Simulation summary

According to r²SCAN+D3(BJ), c-boron nitride has a volume per atom of 6 Å3/atom. Experiment gives it a volume of 5.91 Å³/atom (diffraction). At the HSE06@PBE level, lutetium tantalate [P$\bar{4}$m2] (at 5 GPa) shows a calculated lowest direct bandgap of 4.951 eV.